WMo2ReS8 in P3m1 by PBE+D3(BJ) => N(E) within ~0.4 eV of E$_{F}$ 0.257 states/eV per atom, near-E$_{F}$ spin polarization 7.16 %, maximum atom-resolved spin moment 0.163 Bohr magnetons
Ga3AlN4 in P3m1, +1.2% biaxial strain in the (10-10) plane by DFT-PBEsol => computed min. direct gap 2.098 eV; vs expt.: Ga3AlN4 (alloy, P63mc): band gap 3.95 eV (film, 106 nm, 300 K, spectroscopic ellipsometry)
Hf3 O8 V1 in Immm by PET-OMat-S (machine-learned potential) (remark: without LO-TO splitting) => highest optical phonon frequency at Γ 782 cm-1
C3 Si3 Sn2 in P3m1 by SevenNet-l3i5 (machine-learned potential) (remark: doubtful: it relaxed to a cell whose proportions differ from the given one's by over 8%) => cell volume per atom 14.9 Å³ per atom
scandium iodide (ScI$_{3}$) in P$\bar{3}$1m by DFT (LDA) => G$_{VRH}$ 9.57 GPa, E$_{VRH}$ 23.70 GPa, single-crystal elastic constant C11 39.21 GPa, single-crystal elastic constant C12 10.46 GPa, single-crystal elastic constant C13 4.40 GPa
Cd1 Cu1 S2 in P$\bar{4}$m2, P = 4 GPa by r2SCAN+D3(BJ) => N(E) within ~0.2 eV of E$_{F}$ 0.728 states/eV per atom, average v$_{F}$ 3.167 10⁵ m/s
Cd1 S2 Sn1 in R3m, uniaxial strain ∥ [1$\bar{1}$00]: -1.5% by PET-OMAD-S+D3(BJ) (machine-learned potential) => ΔE vs. the undeformed cell 0.597 meV atom⁻¹, uniaxial stress (+ tensile, − compressive) -0.463 GPa
Cs4 O7 V2 in P6$_{3}$/mmc by PBE+U => maximum atom-resolved spin moment 0.000 Bohr magnetons